Computed values

Q: What does HISS give for orthorhombic GaRhS (Pmn21) (uniaxially strained by +1% along [010])?
A: The calculated bandgap energy is 1.07 eV.

Task: estimate the r2SCAN result for orthorhombic TiMo2Si3 (Amm2) (uniaxially strained by -0.75% along [010]) (remark: without LO-TO splitting).
Answer: ω_max(Γ) 399 1/cm

Q: What does PBEsol+D3 give for hexagonal BBr3 (boron tribromide) (P63/m) (at a pressure of 4 GPa)?
A: The atomic volume is 22.9 Å³ per atom.
In experiments on BBr3 (P63/m) at ambient pressure, the volume is 30.65 Å³/atom (diffraction).

Q: What does r2SCAN give for NiAuCu2 (R3m) (remark: without LO-TO splitting)?
A: The ω_max(Γ) is 263 1/cm.